formula; space group; case; method; result; experiment
InGa4AlSb6; Cm; (010) surface, 6.5 Å film; DFT (PBEsol); valence band maximum below the vacuum level 4.99 eV; -
alpha-calcium pentafluoroaluminate; -; -; DFT (r2SCAN); average volume per atom 13.1 Å³/atom; volume = 13.09 Å³/atom (diffraction)
In5Ga2P3Sb4; Cm, #8; Hg_{In} defect (site 3 of 5), 1 out of 15; SOGGA; calculated HOMO-LUMO gap 0.000 eV; -
Ta2VRu5; Pbam, #55; Ti_{V} defect, 1 out of 4; hybrid DFT (HSE06); substitution energy -0.57 eV; -
Mo3MnGa2C2; P3m1, #156; -; PET-OMat-S (machine-learned potential); softest optical mode frequency at q = 0 (negative if unstable) 77.27 cm⁻¹; -
HfCu2; P6/mmm; (10-11) surface, 6.7 Å film; DFT (PBEsol); γ_surf 1.89 J/m2; -
Ti3Rh; Cmcm; (001) surface, 4.4 Å film; PBEsol+DMFT; "largest screened d-shell local moment in the paramagnetic phase 0.286 μ_B; largest equal-time local magnetic moment of any d shell 1.703 μ_B; quasiparticle mass renormalisation 1.233"; -
SrNiCuZn; R3m, #160; Al_{Zn} defect, 1 out of 8; DFT (PBEsol); near-Fermi-level density of states (DOS, window half-width ≈ 0.4 eV) 0.506 states/eV per atom; -